First-principles data

r2SCAN run on Ag2 Ge1 S4 Zn1 (P-42m, No. 111), temperature: 300 finished: lattice thermal conductivity along c at 300 K by the Boltzmann equation in r2SCAN = 0.70 W/(m K)
r2SCAN run on HfO2 (hafnium dioxide) (Pbca, No. 61), temperature: 300 finished: lattice thermal conductivity along c at 300 K by the Boltzmann equation in r2SCAN = 10.80 W/(m K); vs observed: HfO2 (phase not stated): thermal conductivity 1.67 W/(m K) (311 K)
r²SCAN+rVV10 run on Ag2 Si1 Te4 Zn1 (I-4, No. 82), temperature: 300 finished: lattice thermal conductivity along c at 300 K by the Boltzmann equation in r2SCAN = 0.98 W/(m K)
r²SCAN+rVV10 run on ordered Tl2SiTe2.5Se0.5 (P21, No. 4), temperature: 300 finished: lattice thermal conductivity along c at 300 K by the Boltzmann equation in r2SCAN = 0.22 W/(m K)
r²SCAN+rVV10 run on CuPt-ordered In2AsP (R3m), temperature: 300 finished: lattice thermal conductivity along c at 300 K by the Boltzmann equation in r2SCAN = 32.88 W/(m K)
r2SCAN run on GaAl4N5 (R3m), temperature: 300, grain: 20 finished: lattice thermal conductivity along c at 300 K by the Boltzmann equation in r2SCAN = 68.35 W/(m K)
r²SCAN+rVV10 run on AlSiSe (R-3m), temperature: 300 finished: lattice thermal conductivity along c at 300 K by the Boltzmann equation in r2SCAN = 1.95 W/(m K)
r2SCAN run on Tl2Pb4Mg3Ge4S16 (I-42d), temperature: 300 finished: lattice thermal conductivity along c at 300 K by the Boltzmann equation in r2SCAN = 0.33 W/(m K)
r2SCAN run on Ge1 K2 S4 Zn1 (I-42m, No. 121), temperature: 300 finished: lattice thermal conductivity along c at 300 K by the Boltzmann equation in r2SCAN = 4.76 W/(m K)
r²SCAN+rVV10 run on Ba11 Cd1 O24 Te4 (I41/a, No. 88), temperature: 300 finished: lattice thermal conductivity along c at 300 K by the Boltzmann equation in r2SCAN = 1.06 W/(m K)
r²SCAN+rVV10 run on MgZn3S4 (I-42m), temperature: 300 finished: lattice thermal conductivity along c at 300 K by the Boltzmann equation in r2SCAN = 19.55 W/(m K)
r²SCAN+rVV10 run on As3 Cd5 Li1 Se1 (Ibca, No. 73), temperature: 300 finished: lattice thermal conductivity along c at 300 K by the Boltzmann equation in r2SCAN = 0.42 W/(m K)
r2SCAN run on Cd4SnAs2Se3 (I-4m2), temperature: 300 finished: lattice thermal conductivity along c at 300 K by the Boltzmann equation in r2SCAN = 4.27 W/(m K)
r2SCAN run on Os1 S2 Si2 (P21/c, No. 14), temperature: 300 finished: lattice thermal conductivity along c at 300 K by the Boltzmann equation in r2SCAN = 22.45 W/(m K)
r2SCAN run on tetragonal lead titanium oxide (P4mm, No. 99), temperature: 300 finished: lattice thermal conductivity along c at 300 K by the Boltzmann equation in r2SCAN = 3.95 W/(m K); vs observed: thermal conductivity 2 W/(m K) (single crystal)
r2SCAN run on Ag2 O3 Pd1 (Cm, No. 8), temperature: 300 finished: lattice thermal conductivity along c at 300 K by the Boltzmann equation in r2SCAN = 3.87 W/(m K)
r2SCAN run on calcite-type aluminium orthoborate, temperature: 300 finished: lattice thermal conductivity along c at 300 K by the Boltzmann equation in r2SCAN = 42.53 W/(m K)
r2SCAN run on zircon-type NbBO4, temperature: 300 finished: lattice thermal conductivity along c at 300 K by the Boltzmann equation in r2SCAN = 46.25 W/(m K)
r2SCAN run on BePt2S3 (I-4m2), temperature: 300 finished: lattice thermal conductivity along c at 300 K by the Boltzmann equation in r2SCAN = 25.03 W/(m K)
r²SCAN+rVV10 run on Al2 Au3 Cu1 Ga2 Te8 (P-4, No. 81), temperature: 300 finished: lattice thermal conductivity along c at 300 K by the Boltzmann equation in r2SCAN = 0.33 W/(m K)
r2SCAN run on Pt3SnO8 (P2/m), temperature: 300 finished: lattice thermal conductivity along c at 300 K by the Boltzmann equation in r2SCAN = 36.44 W/(m K)
r2SCAN run on CaHfO3 (R-3), temperature: 300 finished: lattice thermal conductivity along c at 300 K by the Boltzmann equation in r2SCAN = 8.02 W/(m K)
r2SCAN run on cubic aluminium nitride (F-43m, No. 216), temperature: 300, grain: 20 finished: lattice thermal conductivity along c at 300 K by the Boltzmann equation in r2SCAN = 312.82 W/(m K); vs observed: AlN (wurtzite, P63mc): thermal conductivity 260 W/(m K)
r2SCAN run on Ge1 Hg1 K2 Te6 Zn2 (C2/c, No. 15), temperature: 300 finished: lattice thermal conductivity along c at 300 K by the Boltzmann equation in r2SCAN = 0.19 W/(m K)
r2SCAN run on O5 Pd1 Zn4 (P42/mmc, No. 131), temperature: 300, grain: 20 finished: lattice thermal conductivity along c at 300 K by the Boltzmann equation in r2SCAN = 17.14 W/(m K)
r2SCAN run on As1 Ba1 Cs4 O12 Sb3 Sr3 (R3, No. 146), temperature: 300 finished: lattice thermal conductivity along c at 300 K by the Boltzmann equation in r2SCAN = 0.36 W/(m K)
r2SCAN run on Be1 Hf1 O3 (R-3c, No. 167), temperature: 300 finished: lattice thermal conductivity along c at 300 K by the Boltzmann equation in r2SCAN = 19.11 W/(m K), ratio of the lattice thermal conductivity to the linear expansion at 300 K in r2SCAN = 7.02 MW/m
r2SCAN run on beta-Si3N4 (P63/m), temperature: 300 finished: lattice thermal conductivity along c at 300 K by the Boltzmann equation in r2SCAN = 318.51 W/(m K); vs observed: thermal conductivity 180 W/(m K) (β, along c, individual grain in sintered ceramic, thermoreflectance microscopy)
r2SCAN run on CsVO3 (cesium vanadium trioxide) (Pbcm, No. 57), temperature: 300 finished: lattice thermal conductivity along c at 300 K by the Boltzmann equation in r2SCAN = 1.68 W/(m K)
r²SCAN+rVV10 run on Sr4PtAs2 (I-42d), temperature: 300 finished: lattice thermal conductivity along c at 300 K by the Boltzmann equation in r2SCAN = 1.35 W/(m K)
r2SCAN run on chalcopyrite zinc tin nitride, temperature: 300, grain: 20 finished: lattice thermal conductivity along c at 300 K by the Boltzmann equation in r2SCAN = 51.86 W/(m K)
r2SCAN run on β-YDS, temperature: 300 finished: lattice thermal conductivity along c at 300 K by the Boltzmann equation in r2SCAN = 8.01 W/(m K), ratio of the lattice thermal conductivity to the linear expansion at 300 K in r2SCAN = 4.82 MW/m; vs observed: thermal conductivity 6.5 W/(m K) (polycrystal, 295 K, TDTR on single grains)